First-principles data

## TaSi6CGe6 (Cm, no. 8)
PET-OMAD-S (machine-learned potential) results
remark: without LO-TO splitting
highest zone-center phonon frequency: 669 cm-1

## Rh2CoSb (I4/mmm)
SevenNet-l3i5 (machine-learned potential) results
volume: 14.8 Å³/atom

## ScBi3Sb2Te9 (P3m1, no. 156)
r2SCAN+D3(BJ) results
computed band gap: 0.54 eV

## Al2TeO6 (P-31m, no. 162), +1.5% biaxial strain parallel to (11-20)
DFT-HSE06 results
computed smallest direct gap: 3.524 eV
hole mass (harmonic mean over directions): 0.972 m_e
energy relative to the unstrained cell: 6.190 meV/atom
mean in-plane stress, positive in tension: 7.340 GPa

## MnIrO4 (P2/m, no. 10)
r2SCAN+SOC results
density of states within about 0.2 eV of the Fermi level: 0.332 states/eV per atom
largest spin moment on one atom: 3.014 μB
largest orbital moment on one atom, in size: 0.272 μB

## TaPd9Ga2 (I4/mmm, no. 139), I4/mmm ordering, 67% unlike pairs
PET-OMat-S (machine-learned potential) results
formation energy: -0.49 eV/atom

## Mo3Ga2 (P4/mbm, no. 127)
DFT-PBEsol results
lowest optical phonon at the zone centre (negative if imaginary): 52.33 cm⁻¹
reflectance at 589 nm: 48.86 %
refractive index at 589 nm: 3.956
refractive index at 193 nm: 1.504

## ordered Ga0.75Al0.25P0.25Sb0.75 (Pmm2, no. 25)
DFT (LDA) results
remark: doubtful: it includes the strain energy of another functional's geometry
formation energy: -0.17 eV/atom

## C40 CrSi2, ε_[11-20] = +2%, uniaxial
DFT-PBEsol results
volume: 11.7 Å³/atom
experimental value: unstrained CrSi2 (P6422): volume 12.02 Å³/atom (diffraction)

## Zr2MoGe2Si4 (C222)
DFT-r2SCAN results
formation energy: -0.41 eV/atom

## ScBiO4 (Cmmm, no. 65), at p = 4 GPa
GLLB-SC results
computed smallest direct gap: 2.332 eV

## BaCaGeS4 (P2_1/m, no. 11), ε_[100] = -3%, uniaxial
evGW0@PBEsol results
computed smallest direct gap: 4.313 eV

## SrAuGa6 (P4/mmm, no. 123)
DFT-r2SCAN results
density: 7.237 g/cm³
mean distance to the nearest neighbour: 2.691 Å
lattice constant a: 4.518 Å
lattice constant c: 7.901 Å
mean distance from the Au site to its 8 nearest neighbours: 2.646 Å

## Pd8Te (I4/mmm), +1.5% uniaxial strain along [110]
MACE-MPA-0 (machine-learned potential) results
energy relative to the unstrained cell: 0.480 meV/atom
uniaxial stress, positive in tension: 0.664 GPa

## PH3 (Ama2, no. 40)
rev-vdW-DF2 results
remark: doubtful
lattice constant a: 6.739 Å
lattice constant b: 7.689 Å
lattice constant c: 4.289 Å

## Li3NbS2Se2 (Cmm2, no. 35), +1.6% biaxial strain parallel to (100)
DFT-HSE06 results
mean electron effective mass: 1.72 m_e